{"compound": "tetragonal TaW₂", "space_group": "I4/mmm", "method": "r²SCAN", "resistivity–mean free path product in the basal plane [10⁻¹⁶ Ω m²]": 9.596, "ρλ along the c-axis [10⁻¹⁶ Ω m²]": 11.65}
{"compound": "cubic Be₄Te₃Se", "space_group": "P4̄3m", "method": "PET-OMAD-S+D3(BJ) (machine-learned potential)", "ΔE_mix vs. F4̄3m BeTe and F4̄3m BeSe [meV/atom]": 26.67}
{"compound": "hcp elemental magnesium", "system": "pressurized to 1 GPa", "measured": "Mg (P63/mmc) at ambient pressure: shear modulus 16.7 GPa (polycrystal, 99.9+% purity), C12 24.9 GPa (single crystal); Mg (hcp, P63/mmc) at ambient pressure: Young's modulus 44.8 GPa, C11 59.7 GPa (single crystal, 298 K); Mg (hexagonal, P63/mmc) at ambient pressure: C13 21.7 GPa (single crystal, 293 K, ultrasonic), C33 61.55 GPa (single crystal, 298 K)", "method": "PET-OMAD-S (machine-learned potential)", "isotropic shear modulus μ (Hill approximation) [GPa]": 21.31, "aggregate Young's modulus Y (VRH) [GPa]": 54.18, "C11 [GPa]": 69.00, "C12 [GPa]": 28.76, "C13 [GPa]": 21.22, "C33 [GPa]": 74.95}
{"compound": "cubic caesium potassium antimonide", "measured": "band gap 1.0 eV", "method": "GLLB-SC", "calculated energy band gap [eV]": 3.17}
{"compound": "trigonal GaAl₂N₃", "space_group": "P3̄m1", "measured": "GaAl2N3 (alloy, P63mc): band gap 4.87 eV (film, optical transmittance and reflectance)", "method": "PBE0@PBE", "calculated smallest direct gap [eV]": 6.194}
{"compound": "B3 zinc monoxide", "system": "-2% equibiaxial strain in (001)", "measured": "unstrained ZnO (P63mc): volume 11.90 Å³/atom (293 K, diffraction)", "method": "PET-OMAD-S+D3(BJ) (machine-learned potential)", "mean atomic volume [Å^3/atom]": 11.5}
{"compound": "rhombohedral magnesium germanium nitride", "space_group": "R3m", "system": "-2.4% equibiaxial strain in (0001)", "method": "GGA-PBEsol", "bulk modulus B [GPa]": 162}
{"compound": "γ-titanium monoaluminide", "space_group": "P4/mmm", "system": "-1.5% equibiaxial strain in (001)", "method": "GGA-PBEsol", "remark": "without LO-TO splitting", "ω_max(Γ) [1/cm]": 309}
{"compound": "tetragonal NiCuAl", "space_group": "I4mm", "method": "PET-OMat-S (machine-learned potential)", "C44 [GPa]": 103.3, "ν (Hill average)": 0.377}
{"compound": "Cu3Ga2", "space_group": "R-3m", "method": "optB86b-vdW", "electronic DOS in a window of about ±0.2 eV centered on the Fermi energy [states/eV per atom]": 0.241}
{"compound": "rock-salt magnesium monoxide", "system": "pressurized to 3 GPa", "measured": "MgO (magnesia, Fm-3m) at ambient pressure: band gap 7.8 eV", "method": "GLLB-SC", "calculated energy band gap [eV]": 8.43}
{"compound": "cubic trivanadium silicide", "measured": "longitudinal speed of sound 7.116 km/s (ultrasonic), transverse speed of sound 3.82 km/s (by ultrasound), Debye temperature 300 K (A15, from elastic constants, low temperature)", "method": "PET-OMAD-S (machine-learned potential)", "polycrystalline P-wave velocity [km/s]": 7.109, "vt (polycrystal) [km/s]": 3.787, "θD^el [K]": 542.5}